Computed values

Compound	Space group	Case	expt.	Theory	Result
Ga4AlSb5	Cm	+0.8% biaxial strain in the (11-20) plane	-	PET-MAD-S 1.6 (machine-learned potential)	E(ε) − E(0) 1.136 meV per atom; average in-plane stress (tensile positive) 0.786 GPa
BaScAgSe3	P21/m	-1.6% biaxial strain in the (001) plane	-	r²SCAN	effective mass of electrons 0.53 m₀
Sn3SeTe2	Immm	on the lattice of Ge3SeTe2	-	AM05	computed energy gap 0.00 eV
zirconium triselenide	-	two-dimensional crystal, +1.2% biaxial strain in its plane	-	LDA	valence band maximum below the vacuum level 5.45 eV
FeSb2O6	P-31m	P-31m order with 33% unlike pairs	-	PBEsol	near-Fermi-level density of states (DOS, window half-width ≈ 0.4 eV) 0.328 states/eV per atom; spin polarization near E_F -67.58 %; maximum local spin moment 1.591 μ_B
GaBrI2	P-1	at 4 GPa	-	PBE0	computed energy gap 3.14 eV
C24H28N2O4	C2/c	at 2 GPa	-	optB88-vdW	computed energy gap 1.53 eV
C4H5N3O5	P-1	-	a = 6.302, b = 6.923, c = 8.233 Å (single crystal, 170 K, single-crystal X-ray diffraction, on the paper's own axes)	rVV10	a-axis length 6.236 Å; unit cell dimension b 6.867 Å; volumetric mass density 1.804 g/cm3; mean nearest-neighbour (NN) spacing 1.150 Å